{"formula": "Al4PtCoNi2", "sg": "P4/mmm", "xc": "WC", "N(E) within ~0.2 eV of EF [states/eV per atom]": 0.475}
{"formula": "ReSTe", "sg": "P-6m2", "xc": "GGA-PBE", "total magnetic moment per atom [μB/atom]": 0.07}
{"formula": "InScY6N8", "sg": "C2/m", "xc": "GGA-PBEsol", "shortest Sc–X distance (X in the first shell) [Å]": 2.315, "longest Sc bond length in the first coordination shell [Å]": 2.331}
{"formula": "Al3NiIrRu", "sg": "P4mm", "xc": "MACE-MPA-0 (machine-learned potential)", "elastic stiffness c44 [GPa]": 110.4, "Voigt-Reuss-Hill Poisson ratio ν_VRH": 0.269, "polycrystalline longitudinal sound velocity [km s⁻¹]": 6.117, "vt (polycrystal) [km s⁻¹]": 3.437, "elastic-constant Debye temperature TD [K]": 482.6}
{"formula": "Ge3Si3N8", "sg": "C2", "case": "on the lattice of Hf3Si3N8", "xc": "GGA-PBEsol", "average distance from each atom to its closest neighbor [Å]": 1.814, "average distance from the Ge site to its 4 nearest neighbors [Å]": 1.914}
{"formula": "Fe2Ga", "sg": "Cmmm", "xc": "GGA-PBE", "total magnetic moment per atom [μB/atom]": 0.00}
{"formula": "ZnSnGe2O4", "sg": "I4mm", "xc": "rev-vdW-DF2", "crystallographic density Dx [g/cc]": 5.479, "average distance from each atom to its closest neighbor [Å]": 2.071, "a [Å]": 3.701, "c lattice constant [Å]": 17.41, "average distance from the Zn site to its 4 nearest neighbors [Å]": 2.033}
{"formula": "MgAl2O4", "sg": "R3m", "case": "-1.5% biaxial strain in the (0001) plane", "xc": "LAK", "atomic volume [Å3/atom]": 9.2, "experiment": "unstrained MgAl2O4 (Fd-3m): volume 9.45 Å³/atom (diffraction)"}
{"formula": "GeSi3", "sg": "P3m1", "case": "+2.4% biaxial strain in the (0001) plane, other dimensions held", "xc": "GLLB-SC", "computed lowest direct band-gap energy E_dir [eV]": 0.559}
{"formula": "Al3In3PSb5", "sg": "Pm", "xc": "PET-OMAD-S (machine-learned potential)", "heat of formation [eV atom⁻¹]": -0.11}
{"formula": "Al2PAs", "sg": "Pmn21", "xc": "r²SCAN", "heat of formation [eV atom⁻¹]": -0.69}
{"formula": "HgCsBr3", "sg": "Pm-3m", "case": "at 0.5 GPa", "xc": "GGA-PBE", "N(E) within ~0.2 eV of EF [states/eV per atom]": 0.149}
{"formula": "Al10MoW", "sg": "P312", "case": "+1% uniaxial strain along [11-20]", "xc": "GGA-PBE", "N(E) within ~0.4 eV of EF [states/eV per atom]": 0.192}
{"formula": "Fe2CuCa2P4", "sg": "Ibam", "xc": "GGA-PBE", "atomic volume [Å3/atom]": 16.2}
{"formula": "titanium dioxide", "sg": "Fd-3m", "case": "-0.8% uniaxial strain along [001]", "xc": "GGA-PBE", "atomic volume [Å3/atom]": 24.7, "experiment": "unstrained TiO2 (P42/mnm): volume 10.41 Å³/atom (diffraction)"}
{"formula": "zinc oxide", "case": "+2% uniaxial strain along [0001]", "xc": "GGA-PBE", "remark": "doubtful", "computed electronic band gap [eV]": 0.67, "experiment": "unstrained ZnO (P63mc): band gap 3.37 eV (powder, 10 K, photoluminescence)"}
{"formula": "Fe2Mn", "sg": "C2/m", "case": "-2.4% biaxial strain in the (010) plane", "xc": "GGA-PBEsol", "a [Å]": 7.529, "b lattice parameter [Å]": 3.516, "c lattice constant [Å]": 2.391, "crystallographic density Dx [g/cc]": 9.154, "average distance from each atom to its closest neighbor [Å]": 2.383, "shortest Mn–X distance (X in the first shell) [Å]": 2.383}
{"formula": "NbMo2CrN4", "sg": "P-3m1", "xc": "LDA", "computed electronic band gap [eV]": 0.00}
{"formula": "SnGeS2Se2", "sg": "Pm", "xc": "PBE+D3(BJ)", "compression modulus [GPa]": 37}
{"formula": "ScLaB2O6", "sg": "R-3", "case": "+1.5% uniaxial strain along [11-20], other dimensions held", "xc": "vdW-DF-C09", "total energy per atom referenced to zero strain [meV per atom]": 2.268, "applied uniaxial stress (σ > 0 for tension) [GPa]": 4.088}
{"formula": "Mo2SSe3", "case": "isolated sheet, +1.5% biaxial strain in its plane", "xc": "GGA-PBEsol", "total energy per atom referenced to zero strain [meV per atom]": 5.742, "mean normal membrane stress (tension positive) [N/m]": 2.131}
{"formula": "MgSnZn2O4", "sg": "P-42m", "xc": "GGA-PBE", "computed electronic band gap [eV]": 0.78}
{"formula": "Al3B5P8", "sg": "P3m1", "xc": "r2SCAN+D3(BJ)", "heat of formation [eV atom⁻¹]": -0.01}
{"formula": "AlInNi2", "sg": "P4/mmm", "xc": "LDA", "remark": "without LO-TO splitting", "top zone-centre optical mode [cm⁻¹]": 279}
{"formula": "ZnHg4Te5", "sg": "I-4m2", "case": "+1.5% biaxial strain in the (110) plane", "xc": "Stillinger-Weber (force field)", "atomic volume [Å3/atom]": 32.9}
{"formula": "Hf3C2", "sg": "P63/mmc", "case": "at 6 GPa", "xc": "SevenNet-0 (machine-learned potential)", "atomic volume [Å3/atom]": 15.0}
{"formula": "PbCd4S5", "sg": "I4/mmm", "xc": "GGA-PBEsol", "N(E) within ~0.2 eV of EF [states/eV per atom]": 0.084}
{"formula": "Al4Ga4N7As", "sg": "Pm", "case": "+0.8% uniaxial strain along [100]", "xc": "GGA-PBE", "atomic volume [Å3/atom]": 12.5}
{"formula": "WReS3Se", "sg": "P3m1", "xc": "PBE+D3(BJ)", "N(E) within ~0.2 eV of EF [states/eV per atom]": 0.480, "spin polarisation near the Fermi level [%]": 15.86, "maximum spin magnetic moment on a single atom [Bohr magnetons]": 0.415}
{"formula": "Cu2Ir2MoW3", "sg": "Pm", "xc": "SevenNet-l3i5 (machine-learned potential)", "lowest optical phonon frequency at Γ (imaginary shown as negative) [cm⁻¹]": 57.66}
{"formula": "Co2Hf3Si3", "sg": "Cmcm", "xc": "GGA-PBE", "atomic volume [Å3/atom]": 15.3}
{"formula": "V4ZrN5", "sg": "R-3m", "xc": "r²SCAN", "N(E) within ~0.2 eV of EF [states/eV per atom]": 0.682}